trigonal PbAl2S3 in P-3m1, compare: mixture
functional: BEEF-vdW
formation energy in BEEF-vdW: -0.868 eV per atom
spread of the formation energy over BEEF-vdW's ensemble: 0.160 eV per atom
spread of the energy above the mixture of its competing phases: 19 meV per atom
share of the ensemble in which it lies below the mixture of its competing phases: 2 %

Co3Si in P63/mmc
functional: r²SCAN
root-mean-square Fermi velocity: 4.24 10⁵ m/s
plasma frequency along a: 4.04 eV
plasma frequency along b: 4.04 eV
plasma frequency along c: 5.92 eV

trigonal Ba8SrMg3Si6O24 in P31m, spin-paired calculation
functional: r²SCAN
formation energy: -3.22 eV/atom

orthorhombic ordered Mg0.5Zn0.5O in Pbam
functional: r²SCAN
density: 4.21 g/cm³
energy above competing phases: 74 meV/atom
cohesive energy: 4.45 eV/atom

tetragonal copper bismuth oxide (Bi2CuO4) in P4_2/mbc
functional: r²SCAN
largest atomic moment: 0.68 μB
magnetisation: 0.00 T
lead of parallel spins over the best other order: -1 meV per magnetic atom
experimental value: Bi2CuO4 (P4/ncc): ordered moment 0.63 μB (for Cu, very low temperature)

orthorhombic LaLuTeO6 in P2_12_12_1
functional: HSE
calculated band gap: 5.10 eV

orthorhombic Lu6CoV5O24 in F222
functional: r2SCAN+U
formation energy: -2.96 eV/atom

trigonal B2TeF6 in P3_1
functional: HSE
calculated band gap: 2.79 eV

cubic Cs3BiTe3 in P2_13
functional: r2SCAN+rVV10
bulk modulus: 9 GPa

cubic lanthanum disilicide (LaSi2) in P4_332, (210) face
functional: r²SCAN
surface energy: 0.70 J/m2

Be12GeSi8B3C9N3 in P63cm
functional: r²SCAN
density: 3.04 g/cm³
energy above competing phases: 193 meV/atom
cohesive energy: 5.47 eV/atom

orthorhombic aluminum arsenate (AlAsO4) in C222_1
functional: HSE
calculated band gap: 6.23 eV

monoclinic TaMoSe2S2(100) surface in P2/c
functional: r²SCAN
work function: 5.59 eV

monoclinic TlV3S6 in Cm
functional: r²SCAN
density: 4.02 g/cm³
energy above competing phases: 17 meV/atom
cohesive energy: 4.40 eV/atom
states at Fermi level: 0.31 per eV per atom

monoclinic TlLaGe2O6 in C2/c
functional: r²SCAN
bulk modulus: 74 GPa

Mg2Hf4N in P-3m1
functional: r²SCAN
magnetic moment: 0.00 μB/atom

B2 nickel monoaluminide(211) surface in Pm-3m, spin-paired calculation
functional: r²SCAN
work function: 4.68 eV
experimental value: NiAl (Pm-3m): work function 4.8 eV (single crystal, (110) face)

orthorhombic CaPt2Sn in Cmcm
functional: r²SCAN
volume: 20.4 Å³/atom

cubic Cd3S2BrCl in P2_13
functional: r2SCAN+rVV10
volume: 25.4 Å³/atom

Hg3As4O12I2 in C2/m, (001) surface
functional: r2SCAN+rVV10
surface energy: 0.11 J/m2

orthorhombic chromium arsenate (CrAsO4) in Pnma
functional: r²SCAN
magnetic moment: 0.00 μB/atom

orthorhombic Rb2GeO3 in Cmc2_1, spin-paired calculation
functional: HSE
calculated least direct gap: 4.70 eV
density: 3.97 g/cm³

HgNb7S16 in P2/c, (102) surface
functional: r2SCAN+rVV10
work function: 5.92 eV

cubic LiCu3TiTe4 in P-43m
functional: HSE
calculated least direct gap: 2.08 eV
calculated band gap with spin-orbit coupling: 1.65 eV
experimental value: band gap 1.34 eV (powder, diffuse reflectance)

monoclinic Bi6MoO9Cl6 in C2/m
functional: HSE
calculated band gap: 2.19 eV

tetragonal Ca3Pt2(301) surface in P4/mbm
functional: r²SCAN
work function: 3.00 eV

Ta3Ru8Sn5 in P4/mmm, compare: mixture
functional: LDA
calculated band gap in LDA: 0.00 eV

Ta16Au3C8Sb3 in Imm2, (010) surface, slab: large
functional: RPBE
adsorption energy of H by RPBE: 0.51 eV

NaCa3Mn4HSi8O23 in P1
functional: r2SCAN+U
density: 3.44 g/cm³

monoclinic KSr2Si2PN6(100) surface in P2_1/c
functional: r²SCAN
surface energy: 0.26 J/m2

monoclinic La3Y5Mg4Te4Se12 in Pm
functional: HSE
formation energy: -1.83 eV/atom

tetragonal Ag2HgSnS4 in I-42m
functional: r²SCAN
formation energy: -0.31 eV/atom